How well do first-principles methods describe Rb2Ti(IO3)6 (R-3)?

Volume
- calculated, r2SCAN: 16.15 Å³/atom
- experiment: 15.81 Å³/atom (296 K, diffraction)